Simulation summary

Formula & Symmetry & Case & Functional & Cell volume per atom [Å^3/atom] & experiment \\
\hline
Ba$_{4}$BiPS & I4mm, tetragonal & - & r²SCAN & 42 & - \\
Nb$_{2}$PdSe$_{4}$ & C2/m, monoclinic & - & GGA-PBEsol & 19 & - \\
AuO$_{6}$Sb$_{3}$ & P2/m, monoclinic & - & GGA-PBEsol & 15 & - \\
Br$_{6}$K$_{2}$Ta & Fm$\bar{3}$m, cubic & - & GGA-PBEsol & 31 & - \\
SnPTe3 & P-1 & - & PET-OMAD-S (machine-learned potential) & 29 & - \\
BaO$_{2}$Ta & C2/m, monoclinic & - & OFR2 & 14 & - \\
Cl$_{2}$FSn & I4/mmm, tetragonal & - & PBEsol+D3(BJ) & 29 & - \\
HfSe$_{4}$Sr$_{2}$ & I4/mmm, tetragonal & - & PET-MAD-S 1.6 (machine-learned potential) & 29 & - \\
AsCNbZr & P3m1, trigonal & - & r²SCAN & 15 & - \\
CdPb$_{6}$Se$_{8}$Sn & P2/m, monoclinic & -0.5% uniaxial strain along [100] & BEEF-vdW & 30 & - \\
1T-Se$_{2}$Zr & - & - & r2SCAN+D3(BJ) & 26 & - \\
AlGeTa & I4mm, tetragonal & - & r²SCAN & 16 & - \\
Ag$_{3}$Cu$_{2}$Y$_{6}$Zn & I4mm, tetragonal & - & SevenNet-l3i5 (machine-learned potential) & 23 & - \\
Ge$_{4}$OSTe$_{2}$ & Fmm2, orthorhombic & - & HSE & 27 & - \\
CoPd$_{2}$PtSi$_{4}$ & Pm, monoclinic & - & vdW-DF-cx & 14 & - \\
LiNaS$_{4}$V$_{2}$ & P$\bar{3}$m1, trigonal & - & GGA-PBEsol & 15 & - \\
Ni2Si & Pnma & +2% uniaxial strain along [010] & HSE & 11 & unstrained Ni2Si (Pnma): volume = 10.87 Å³/atom (diffraction) \\
BaBiLi & P6$_{3}$/mmc, hexagonal & - & MACE-MPA-0 (machine-learned potential) & 33 & - \\
K$_{3}$SeTaTe$_{3}$ & Cm, monoclinic & Cm order with 50% unlike pairs & HSE & 39 & - \\
AlBa$_{4}$InP$_{2}$Sn$_{2}$ & Pm, monoclinic & - & PET-OMAD-S (machine-learned potential) & 35 & - \\
D023 MnPd$_{3}$ & - & -2% biaxial strain in the (100) plane & CHGNet 0.3.0 (machine-learned potential) & 15 & unstrained MnPd3 (I4/mmm): volume = 14.83 Å³/atom (diffraction) \\
Cd$_{2}$OSe & P$\bar{4}$m2, tetragonal & - & r²SCAN & 21 & - \\
BaNPt & P4$_{2}$/mmc, tetragonal & - & DFT-LDA & 20 & - \\
Hg$_{4}$Mg$_{3}$Se$_{7}$ & R3m, rhombohedral & R3m order with 29% unlike pairs & r2SCAN+D3(BJ) & 28 & - \\
BaCa2InO4F & I4/mcm & - & HSE & 15 & - \\
C$_{2}$In$_{4}$SeSn & P$\bar{6}$m2, hexagonal & - & PET-MAD-S 1.6 (machine-learned potential) & 19 & - \\
BV$_{2}$ & I4/mcm, tetragonal & at 10 GPa & r²SCAN & 10 & - \\
NiV & Pm$\bar{3}$m, cubic & - & r²SCAN & 12 & - \\
C5BCl2MnO5 & Fdd2 & at 1 GPa & r2SCAN+rVV10 & 15 & C5BCl2MnO5 (Fdd2) at ambient pressure: volume = 17.30 Å³/atom (173 K, diffraction) \\
Al$_{2}$O$_{6}$PbZr & R3, rhombohedral & R3 order with 23% unlike pairs & r²SCAN & 11 & - \\
KP$_{2}$Pb$_{2}$Rb & P3m1, trigonal & - & r2SCAN+SOC & 32 & - \\
Mg$_{2}$Ni & Fm$\bar{3}$m, cubic & - & GGA-PBEsol & 19 & Mg2Ni (P6222): volume = 17.25 Å³/atom (diffraction) \\